Calculations on Sn2Cd3MgO8 [R-3m] with PET-OMat-S+D3(BJ) (machine-learned potential) yield a volume of 13.5 Å³/atom.

Calculations on HgAg2GeSe3Te [Cm] (at 3 GPa) with HSE06 hybrid DFT yield a volume of 26.3 Å³/atom.

With PET-OMat-S (machine-learned potential), we obtain for Al2GaTa [I4/mmm] a volume of 16.0 Å³/atom.

With PET-MAD-S 1.6 (machine-learned potential), we obtain for SbGaPAs [R3m] a volume of 28.2 Å³/atom.

Calculations on AuAsCO [P2_1/m] with rVV10 yield a volume of 21.5 Å³/atom.

Calculations on InMg3Ba2 [R-3m] with r²SCAN+SOC yield a volume of 32.7 Å³/atom.

Calculations on TiYO [P4/nmm] with DFT (PBEsol) yield a volume of 15.0 Å³/atom.

With AM05, we obtain for GaAlIn2S4 [C2] (remark: doubtful: it relaxed to a cell whose proportions differ from the given one's by over 8%) a volume of 28.9 Å³/atom.

Calculations on Zn2Mg3Se5 [I-4m2] with DFT-LDA yield a volume of 24.2 Å³/atom.

Calculations on Hg3S2Se [R3m] with DFT (PBEsol) yield a volume of 26.5 Å³/atom.

With r²SCAN+rVV10, we obtain for ReAg8 [I4/mmm] a volume of 16.9 Å³/atom.

Calculations on CoRh2Mo3 [P-6m2] (at 4 GPa) with PET-OMat-S (machine-learned potential) yield a volume of 14.0 Å³/atom.

Calculations on AlGaB2As4 [Pm] with PET-OMat-S (machine-learned potential) yield a volume of 18.7 Å³/atom.

With HSE06+D3(BJ), we obtain for PoCl [C2/m] (+2.25% biaxial strain in the (001) plane) a volume of 30.1 Å³/atom.

Calculations on Hf2PdIr [Fm-3m] with WC yield a volume of 17.5 Å³/atom.

With DFT (PBEsol), we obtain for In2Rh [P4/mmm] a volume of 20.8 Å³/atom.

With PET-MAD-S 1.6 (machine-learned potential), we obtain for Sn2SrBaN4 [I-4] (+1% uniaxial strain along [110]) a volume of 17.7 Å³/atom.

Calculations on MnScAgCl6 [P312] with DFT (PBEsol) yield a volume of 22.7 Å³/atom.

With PBE0, we obtain for LiCs2SbBr6 [Fm-3m] a volume of 34.6 Å³/atom.

With DFT (PBEsol), we obtain for RhCr2 [Fd-3m] a volume of 12.0 Å³/atom.

Calculations on Li6AsP [P-3m1] (2 + 2 superlattice) with PET-OMat-S (machine-learned potential) yield a volume of 15.3 Å³/atom.

With DFT (PBEsol), we obtain for Ta2YLaO8 [P2] (-2.4% biaxial strain in the (001) plane) a volume of 12.5 Å³/atom.

With DFT (PBEsol), we obtain for InZr2N [R3m] a volume of 17.0 Å³/atom.

With DFT (PBEsol), we obtain for AlCa3N3 [P4/mmm] (+1% uniaxial strain along [001]) a volume of 15.9 Å³/atom.

Calculations on Hg3ZnS3Se [R3m] with PET-OMAD-S (machine-learned potential) yield a volume of 24.5 Å³/atom.

With HSE06+D3(BJ), we obtain for Se [C2/m] (at 4 GPa) a volume of 21.8 Å³/atom. In the lab, Se (P21/c) at ambient pressure shows a volume of 30.28 Å³/atom (diffraction).

Calculations on PtRu [Pmma] with optB88-vdW yield a volume of 14.8 Å³/atom.

Calculations on NbWTa2C2 [Pm] with DFT (PBEsol) yield a volume of 13.3 Å³/atom.

Calculations on Ag2Ba2S2Se [C2/m] (-1.5% biaxial strain in the (001) plane) with SevenNet-l3i5 (machine-learned potential) yield a volume of 28.6 Å³/atom.

Calculations on NbSrNO2 [I4cm] (-0.5% uniaxial strain along [110]) with DFT (PBEsol) yield a volume of 13.0 Å³/atom.

Calculations on KScSSe [P3m1] with mBEEF yield a volume of 27.3 Å³/atom.

With SCAN, we obtain for omega-Ti (-1.5% uniaxial strain along [0001]) a volume of 16.7 Å³/atom. As measured, unstrained Ti (P63/mmc) has a volume of 17.64 Å³/atom (diffraction).